{"formula": "Ir₃Rh(100) surface", "sg": "I4/mmm", "case": "7.6 Å film", "xc": "PBEsol", "nearest-neighbor distance averaged over all atoms [Å]": 2.628, "height difference between the highest and lowest nuclei in the film [Å]": 5.656, "minimum distance between any two atoms [Å]": 2.625}
{"formula": "Sn₂PbMg₃Se₆", "sg": "C2/m", "xc": "PET-OMat-S (machine-learned potential)", "S-wave velocity of the polycrystalline material [km s⁻¹]": 2.236, "Debye temperature (elastic) [K]": 254.3}
{"formula": "ordered Mg₀.₅Cd₀.₅Te(112̄0) surface", "sg": "R3m", "case": "9.2 Å film", "xc": "HSE06@PBE", "ionization energy [eV]": 6.01}
{"formula": "MoSSe", "sg": "P3m1", "case": "neutral Se vacancy (site 2 of 4), 36-atom cell, from the pure elements", "xc": "PBE+D3(BJ)", "ΔEf [eV]": 2.79}
{"formula": "LiPdGa₂", "sg": "Fm3̄m", "experimental value": "a = 6.055 Å (diffraction)", "xc": "PBE", "lattice parameter a [Å]": 6.186, "ρ [g/cm3]": 7.094, "nearest-neighbor distance averaged over all atoms [Å]": 2.679, "minimum distance between any two atoms [Å]": 2.679}
{"formula": "SnGeO4", "sg": "C2", "xc": "PBEsol", "Ge–neighbour distance averaged over the 4 closest atoms [Å]": 1.757}
{"formula": "Zr₃Ta₂C₅", "sg": "R3̄m", "xc": "WC", "D(E) averaged from about 0.4 eV below to about 0.4 eV above EF [states/eV per atom]": 0.268}
{"formula": "GdY₂N₃", "sg": "P3̄m1", "xc": "PBEsol", "max. atomic spin moment ms [Bohr magnetons]": 6.787}
{"formula": "In₃Al₃Se₄Te₂", "case": "isolated sheet", "xc": "r²SCAN+rVV10", "remark": "doubtful", "EA [eV]": 3.62}
{"formula": "WGeSi(100) surface", "sg": "C2/m", "case": "12.0 Å film", "xc": "PBEsol", "surface energy σ [J m-2]": 2.25}
{"formula": "trigermanium tetranitride", "sg": "I4̄3d", "xc": "RPBE", "calculated largest Eg near the Fermi energy [eV]": 1.835, "calculated E_LUMO − E_HOMO [eV]": 1.835}
{"formula": "indium gallium zinc oxide(112̄0) surface", "sg": "R3m", "case": "5.0 Å film", "experimental value": "bulk InGaZnO4 (R-3m): band gap 3.5 eV (single crystal)", "xc": "r²SCAN+rVV10", "calculated lowest direct bandgap [eV]": 1.591}